DD-RSH-CAM predicts that tungsten replacing germanium (WGe) in Gd₂GeO₅ (P2₁/c, monoclinic) (1 in 4) (remark: doubtful) has a calculated largest gap near E_F of 3.139 eV.
DFT-HSE06 gives Pb₄MgS₄Se (Cm, monoclinic) a calculated largest gap near E_F of 0.844 eV and a calculated energy separation between the highest filled and lowest empty states of 0.844 eV.
PBEsol+D3(BJ) gives Al₅InAs₆ (C2, monoclinic) a calculated largest gap near E_F of 1.361 eV and a calculated energy separation between the highest filled and lowest empty states of 1.361 eV.
BLYP predicts that Au₂AgCsSe₂ (C2/m, monoclinic) has a calculated largest gap near E_F of 1.668 eV and a calculated energy separation between the highest filled and lowest empty states of 1.668 eV.
DFT-r2SCAN gives shcherbinaite (V₂O₅) a calculated largest gap near E_F of 2.199 eV and a calculated energy separation between the highest filled and lowest empty states of 2.199 eV. In the lab, it shows an optical gap of 2.08 eV (orthorhombic Pmmn, powder, 300 K, UV-vis diffuse reflectance).
DD-RSH-CAM predicts that a neutral rhodium-on-sodium antisite defect (RhNa) (site 2 of 2) in RhLiNa₂Cl₆ (R3, rhombohedral) (30-atom cell) has a calculated largest gap near E_F of 4.656 eV, a calculated energy separation between the highest filled and lowest empty states of 4.656 eV, a net μ_spin per cell of 2 μB and a largest atomic spin magnetic moment of 0.849 μB.
DFT-r2SCAN predicts that Sb substituting for Se (site 3 of 3) in BaSe3 (Pc) (1 in 24) has a calculated largest gap near E_F of 0.876 eV and a calculated energy separation between the highest filled and lowest empty states of 0.000 eV. As measured, undoped BaSe3 (P-421m) has a band gap of 1.6 eV (powder, optical absorption edge).
RS-DDH predicts that AlGaAsSb (P4̄m2, tetragonal) has a calculated largest gap near E_F of 1.034 eV and a calculated energy separation between the highest filled and lowest empty states of 1.034 eV.